DFT results

TiW₂TaC₄ [C2/m, no. 12] / DFT-PBEsol / cell volume per atom: 10.3 Å³ per atom
Sr2ZrIrO6 [C2/m] / DFT-r2SCAN / D(E) averaged from about 0.2 eV below to about 0.2 eV above EF: 0.343 states/eV per atom / spin polarization near the Fermi level: -90.77 % / largest single-site spin moment (m_max): 0.524 μ_B
As₂S₂Se [R3̄m, no. 166] / rev-vdW-DF2 / stiffness matrix element C13: 20.02 GPa / stiffness matrix element C33: 40.47 GPa / stiffness matrix element C44: 22.36 GPa / Poisson's ratio from the Hill-averaged bulk and shear moduli: 0.226
MgMn₂B₂ [I4/mmm, no. 139] / DFT-HSE06 (remark: doubtful: it relaxed to a cell whose proportions differ from the given one's by over 8%) / E_f: 0.24 eV/atom
CoPd₂PtNi₄ [P4/mmm, no. 123] / AM05+SOC / D(E) averaged from about 0.2 eV below to about 0.2 eV above EF: 1.469 states/eV per atom / largest single-site spin moment (m_max): 1.910 μ_B / largest single-atom μ_orb (magnitude): 0.095 μ_B
NbVPt₁₄ [P1̄, no. 2] / SevenNet-0 (machine-learned potential) / E_f: -0.31 eV/atom
Sr₂Y₂O₅ [P4/mmm, no. 123] / DFT (LDA) / theoretical smallest valence-to-conduction band gap at the same k-point: 2.318 eV
FeCuSi [Cmcm], at 8 GPa / PBEsol+DMFT / largest local d moment surviving at long times in the paramagnet: 0.706 μ_B / largest instantaneous d-shell magnetic moment: 1.817 μ_B / quasiparticle mass enhancement 1/Z: 1.974
SrCaSe₄ [P4/mmm, no. 123] / BEEF-vdW / D(E) averaged from about 0.4 eV below to about 0.4 eV above EF: 0.371 states/eV per atom
KScS₂ [C2, no. 5] / r2SCAN0 / theoretical smallest valence-to-conduction band gap at the same k-point: 4.743 eV
Sn₄PbTe₅ [I4/m, no. 87] / PET-OMAD-S (machine-learned potential) / Voigt–Reuss–Hill shear modulus: 22.17 GPa / Hill-averaged Young's modulus: 57.05 GPa / Poisson's ratio from the Hill-averaged bulk and shear moduli: 0.286 / longitudinal wave velocity of the polycrystalline aggregate: 3.262 km s⁻¹ / vt (polycrystal): 1.784 km s⁻¹ / θD from the mean sound velocity: 187.6 K
Nb₃Ta₂Mo₂ [R3̄m, no. 166], lattice parameters set to Nb₃Ru₂Mo₂ values / DFT-r2SCAN / D(E) averaged from about 0.2 eV below to about 0.2 eV above EF: 0.848 states/eV per atom / Voigt–Reuss–Hill shear modulus: 65.40 GPa / Hill-averaged Young's modulus: 182.0 GPa / stiffness matrix element C11: 350.9 GPa / stiffness matrix element C12: 243.9 GPa / stiffness matrix element C13: 239.7 GPa
Sc₂Ir₃PdSi₄ [P4̄m2, no. 115] / DFT-PBEsol / E_f: -0.95 eV/atom
Hf₈Zn [I4/mmm, no. 139], at a pressure of 1 GPa / DFT-PBEsol / cell volume per atom: 20.4 Å³ per atom
Eu2InBi5 [I4/mmm] / DFT-HSE06 (remark: not the ground state) / D(E) averaged from about 0.2 eV below to about 0.2 eV above EF: 0.503 states/eV per atom / spin polarization near the Fermi level: 0.21 % / Voigt–Reuss–Hill shear modulus: 15.10 GPa / Hill-averaged Young's modulus: 40.70 GPa / stiffness matrix element C11: 73.35 GPa / stiffness matrix element C12: 24.70 GPa
BaSrCu3O5 [C2/m], C2/m order with 80% unlike pairs / SevenNet-l3i5 (machine-learned potential) / cell volume per atom: 14.6 Å³ per atom
Ba₃W₂N₆ [I4/mmm, no. 139] / TPSS / D(E) averaged from about 0.4 eV below to about 0.4 eV above EF: 0.141 states/eV per atom
D023 MnPd3 [I4/mmm], -1% biaxial strain in the (100) plane / DFT-PBEsol / magnetic moment per atom: 1.13 μ_B/atom
Y5Ti3N8 [R-3m], +1.6% uniaxial strain along [1-100], other dimensions held / DFT-r2SCAN / D(E) averaged from about 0.4 eV below to about 0.4 eV above EF: 0.287 states/eV per atom / E(ε) − E(0): 3.774 meV per atom / σ_uniaxial (tensile > 0): 5.925 GPa
Ag₃NO₃Se [R3c, no. 161], +1.5% strain applied along the [11̄00] axis / DFT-r2SCAN / mean ε_trans: -0.618 %
Ti₃Nb₃Pb₂ [R32, no. 155] / revTPSS (remark: doubtful) / cell volume per atom: 18.4 Å³ per atom
indium(I) chloride [Fm3̄m, no. 225] / DFT-HSE06 / cell volume per atom: 33.8 Å³ per atom [lab value: InCl (P213): volume = 29.56 Å³/atom (diffraction)]
kesterite-type MgCu₂SnSe₄ / DFT-r2SCAN / cell volume per atom: 24.0 Å³ per atom
SrZrSb₂ [R3̄m, no. 166] / mBEEF / E_f: -0.89 eV/atom
Sc5Pb4 [C2/m] / r2SCAN+SOC / E_f: -0.51 eV/atom
TaRh2Co [Ama2], on the lattice of WRh2Co / DFT-r2SCAN / D(E) averaged from about 0.2 eV below to about 0.2 eV above EF: 0.707 states/eV per atom
CoCuIn [I4mm, no. 107], at a pressure of 4 GPa / DFT-r2SCAN / D(E) averaged from about 0.2 eV below to about 0.2 eV above EF: 0.493 states/eV per atom / Fermi velocity averaged over the Fermi surface: 3.867 10⁵ m/s
Mg₂AuInS₄ [I4̄2m, no. 121] / PBE0-1/3 / theoretical smallest valence-to-conduction band gap at the same k-point: 3.434 eV
V2IrNi2Si4 [P3m1], -2% uniaxial strain along [0001] / DFT-PBEsol / magnetic moment per atom: 0.17 μ_B/atom
Mn₂RuAuSb₂ [P4̄m2, no. 115] / MACE-MPA-0 (machine-learned potential) / bulk modulus K: 86 GPa
Mn₄NiC₂As [P6̄m2, no. 187] / DFT-HSE06 (remark: doubtful) / E_f: 0.24 eV/atom
Sn₂SiC [R3m, no. 160] / WC / cell volume per atom: 19.7 Å³ per atom